Simulation summary

HISS predicts that CaTiPt2Ge [I-4m2] has a cell volume per atom of 19 Å³ per atom.
PET-OMat-S (machine-learned potential) predicts that ZrTi2Pt3Si3 [P3m1] (-1% biaxial strain in the (0001) plane) has a cell volume per atom of 18 Å³ per atom.
HSE06 gives SrTiNiAs2 [I-4m2] a cell volume per atom of 20 Å³ per atom.
PBEsol gives CsLiZrF6 [P312] a cell volume per atom of 19 Å³ per atom.
HSE06 gives SrAg2Se2 [P-3m1] a cell volume per atom of 25 Å³ per atom.
PBEsol+D3 predicts that NaAuH2 [R-3m] has a cell volume per atom of 13 Å³ per atom.
r2SCAN predicts that SrClBr [R-3m] (-1% biaxial strain in the (11-20) plane) has a cell volume per atom of 31 Å³ per atom.
r²SCAN+SOC gives Pt3Ag [Cmmm] a cell volume per atom of 16 Å³ per atom. When Pt3Ag (Pm-3m) is measured, the volume is 14.83 Å³/atom (diffraction).